Calculated properties

Compound & Symmetry & System & Theory & Remark & ω_max(Γ) [1/cm] & measured \\
\hline
2H-WSe2 & - & - & PET-MAD-S 1.6+D3(BJ) (machine-learned potential) & without LO-TO splitting & 313 & highest zone-centre phonon 310 cm⁻¹ (resonant Raman scattering) \\
tetragonal Y2Ga3N5 & I4/mmm & - & r2SCAN & without LO-TO splitting & 807 & - \\
rhombohedral InGaZnO4 & R3m & - & CHGNet 0.3.0 (machine-learned potential) & without LO-TO splitting & 569 & - \\
B2 RuAl & Pm-3m & on the lattice of RuGa & r2SCAN & without LO-TO splitting & 314 & - \\
rhombohedral PbSnPAs & R3m & - & revPBE+D3(BJ) & without LO-TO splitting & 365 & - \\
cubic V2WTa & Fm-3m & - & PBE & without LO-TO splitting & 251 & - \\
tetragonal KAlTe2 & I4/mcm & (001) biaxial strain, ε∥ = +2%, ε⊥ = 0 & PBEsol & without LO-TO splitting & 334 & - \\
Pb2ZrTiO6 & Fm-3m & - & MACE-MPA-0 (machine-learned potential) & without LO-TO splitting & 780 & - \\
monoclinic WRu3O8 & P2/m & - & PET-MAD-S 1.6 (machine-learned potential) & without LO-TO splitting & 678 & - \\
cubic perovskite RbZnF3 & Pm-3m & (110) biaxial strain, ε = +2% & PBEsol & without LO-TO splitting & 371 & - \\
AgInO2 & P3m1 & - & MACE-MPA-0 (machine-learned potential) & without LO-TO splitting & 516 & AgInO2 (3-layer polytype, R-3m): highest zone-centre phonon 614 cm⁻¹ (powder, Raman) \\
rhombohedral In2Al3P4As & R3m & - & r2SCAN & without LO-TO splitting & 465 & - \\
AlBNP & P3m1 & - & PBEsol & without LO-TO splitting & 853 & - \\
orthorhombic SrCaZr2O6 & Imm2 & - & SevenNet-0+D3(BJ) (machine-learned potential) & without LO-TO splitting & 769 & - \\
NbS2 & - & two-dimensional crystal, in-plane εxx = εyy = +1.5% & GFN1-xTB (tight binding) & without LO-TO splitting & 329 & - \\
SbI3Cl8 & P-1 & +1% uniaxial strain along [100] & PBE+D3(BJ) & without LO-TO splitting & 341 & - \\